Computed values

zirconium carbosulfide MAX phase, (101̄0) plane strained biaxially by -1.5% | PBEsol | N(E) within ~0.2 eV of EF: 0.199 states/eV per atom | E_strained − E_unstrained: 8.057 meV per atom | half-trace of the in-plane stress tensor (compression negative): -5.779 GPa
Zr₅Si (R32), constrained to the Ti₅Si lattice | OFR2 | N(E) within ~0.2 eV of EF: 0.823 states/eV per atom
MnIrCoPb (F4̄3m), P = 12 GPa | v2-sregTM | N(E) within ~0.2 eV of EF: 0.290 states/eV per atom | ⟨vF⟩: 6.204 10⁵ m/s | spin polarization P close to the Fermi level: 70.83 % | largest local magnetic moment (spin contribution): 3.454 μB
Ti₂NiAu (P4mm) | r²SCAN | N(E) within ~0.2 eV of EF: 0.698 states/eV per atom | ⟨vF⟩: 3.058 10⁵ m/s | polarization-averaged intraband plasma energy: 3.762 eV | ωp (basal plane): 4.086 eV | intraband plasma energy for polarisation parallel to the c axis: 3.012 eV | direction-averaged ρλ: 12.89 10⁻¹⁶ Ω m²
NbVB₈ (C2/m), P = 6 GPa | HISS | N(E) within ~0.2 eV of EF: 0.242 states/eV per atom
MoIr2Cu (I4/mmm) | HSE06 | N(E) within ~0.2 eV of EF: 0.358 states/eV per atom | ⟨vF⟩: 6.951 10⁵ m/s
ZrRuAg₂ (I4/mmm) | r²SCAN | N(E) within ~0.2 eV of EF: 0.374 states/eV per atom | ⟨vF⟩: 3.993 10⁵ m/s | polarization-averaged intraband plasma energy: 3.444 eV | ωp (basal plane): 3.047 eV | intraband plasma energy for polarisation parallel to the c axis: 4.124 eV | direction-averaged ρλ: 21.60 10⁻¹⁶ Ω m²
LuZr₄ (I4/m) | r²SCAN | N(E) within ~0.2 eV of EF: 1.453 states/eV per atom | polarization-averaged intraband plasma energy: 4.486 eV | ωp (basal plane): 4.503 eV | intraband plasma energy for polarisation parallel to the c axis: 4.452 eV | direction-averaged ρλ: 9.335 10⁻¹⁶ Ω m² | product of resistivity and electron mean free path in the ab plane: 9.424 10⁻¹⁶ Ω m²
Pt₂Pd (I4/mmm) | HISS | N(E) within ~0.2 eV of EF: 1.066 states/eV per atom | ⟨vF⟩: 5.182 10⁵ m/s
HfTaGa (Fmmm) | PBEsol | N(E) within ~0.2 eV of EF: 0.404 states/eV per atom | Hill-averaged shear modulus GH: 107.8 GPa | E_Hill: 265.4 GPa | polarization-averaged intraband plasma energy: 3.137 eV | direction-averaged ρλ: 23.13 10⁻¹⁶ Ω m² | ν_VRH: 0.231
YCoF₆ (R3̄) | LDA | N(E) within ~0.2 eV of EF: 0.967 states/eV per atom | spin polarization P close to the Fermi level: -99.96 % | largest local magnetic moment (spin contribution): 3.099 μB
Ru5Pt (P-6m2) | PBEsol | N(E) within ~0.2 eV of EF: 0.908 states/eV per atom | Hill-averaged shear modulus GH: 170.5 GPa | E_Hill: 437.0 GPa | C11: 589.9 GPa | C12: 206.8 GPa | C13: 198.9 GPa
L12 Pt₃Sn | PBEsol | N(E) within ~0.2 eV of EF: 0.306 states/eV per atom | ⟨vF⟩: 3.082 10⁵ m/s
ZnAlB₄ (Immm) | HSE06 | N(E) within ~0.2 eV of EF: 0.105 states/eV per atom
bcc tantalum, (111) plane strained biaxially by -0.5% | LDA | N(E) within ~0.2 eV of EF: 1.380 states/eV per atom | ⟨vF⟩: 5.898 10⁵ m/s | polarization-averaged intraband plasma energy: 8.999 eV | ωp (basal plane): 8.998 eV | intraband plasma energy for polarisation parallel to the c axis: 9.001 eV | direction-averaged ρλ: 4.147 10⁻¹⁶ Ω m² [experiment: unstrained Ta (Im-3m): plasma energy 7.2 eV (295 K, Drude fit), plasma energy 6.2 eV]
YAsTe (P4/nmm), P = 4.5 GPa | vdW-DF2 | N(E) within ~0.2 eV of EF: 0.359 states/eV per atom